formula & symmetry & system & theory & remark & computed band gap [eV] & measured \\
\hline
Sr2MnO3Cl(100) surface & P4/nmm & 9.6-Å-thick slab & HSE06 & doubtful & 1.08 & - \\
low-temperature orthorhombic NaCN(001) surface & Pmmn & 9.7-Å-thick slab & HSE06 & - & 6.12 & - \\
Co4MnAlGa2 & P4/mmm & - & HSEsol & - & 0.00 & - \\
Cr2HfVN4 & R3m & (11-20) surface, 4.5 Å film & PBEsol & - & 0.00 & - \\
Ta2Ti3NbMo10 & Amm2 & - & r²SCAN & - & 0.00 & - \\
HfSSe & Cm & sheet, 2 layers & HSE06+D3 & - & 1.47 & - \\
VW5Mo6 & Immm & - & HSE06 & - & 0.00 & - \\
TaMo2C2 & P4/mbm & - & HSE06 & - & 0.00 & - \\
BaScAuTe3 & P21/m & - & rev-vdW-DF2 & doubtful: the gap is so narrow that the bands may be crossed or inverted & 0.09 & - \\
RaZnPF & P4/nmm & (101) surface, 7.6 Å film & HSE06 & - & 1.81 & - \\
CaSnO3 & R-3 & - & PBEsol & - & 3.08 & band gap 4.4 eV (powder, optical absorption) \\
In5PAs4 & Imm2 & (010) surface, 10.7 Å film & HSE03 & - & 1.25 & - \\
Ta2NbP3 & - & (10-10)-oriented slab, ~10 Å thick ({11-20} of the parent hexagonal lattice), outermost Ta replaced by W & mBEEF & - & 0.00 & - \\
Ba4Cu3AuAs4 & Imm2 & - & r²SCAN & - & 0.00 & - \\
RbInPo(001) surface & Cmcm & 8.3-Å-thick slab & HSE06 & - & 0.98 & - \\
Rh2Sn & Pnma & - & SOGGA & - & 0.00 & - \\
LaHCl2 & R3m & isolated sheet, layer count 3 & HISS+SOC & - & 6.34 & - \\
RaCd2Sb2(11-20) surface & P-3m1 & 12.0-Å-thick slab & r²SCAN & - & 0.73 & - \\
ordered Hf1.5Zr2.5CN & C2 & - & OFR2 & - & 0.00 & - \\
CsLaTe2 & R-3m & - & GAM & - & 1.46 & - \\
BaCu(11-20) surface & R-3m & 4.4-Å-thick slab & SG4 & - & 0.00 & - \\
NbNi2Si2 & I4/mmm & - & HISS & - & 0.00 & - \\
Sr3Bi2 & P-3m1 & - & HSE06 & - & 0.69 & - \\
PtGe2 & Pnnm & - & HSE06 & - & 0.00 & band gap 0 eV (metallic, no gap) \\